We ran revPBE+D3 on chalcopyrite FeCuS<sub>2</sub> (remark: D3 may have made this false) and found that its lattice constant a is 5.158 angstrom and its lattice parameter c is 10.122 angstrom. In the lab, FeCuS2 (I-42d) shows a = 5.25 Å (chalcopyrite).
We ran AM05 on monoclinic In<sub>2</sub>Na<sub>2</sub>GeS<sub>6</sub> in #9 and found that its lattice constant a is 12.115 angstrom, its cell length b is 8.055 angstrom, its lattice parameter c is 12.416 angstrom and its unit-cell angle β is 108.24 deg. Experimentally, In2Na2GeS6 (Cc) has a = 12.165, b = 7.821, c = 12.236 Å (single crystal, 293 K, single-crystal X-ray diffraction, on the paper's own axes).
When hexagonal BiTeCl in #186 is calculated with vdW-DF3-opt2, the lattice constant a is 4.262 angstrom and the lattice parameter c is 12.480 angstrom. Measurements on BiTeCl (P63mc) find a = 4.241 Å.
When Yb2CdS4 in Fd-3m is calculated with PBE0, the lattice constant a is 11.119 angstrom. When Yb2CdS4 (Fd-3m) is measured, a = 11.068 Å (spinel).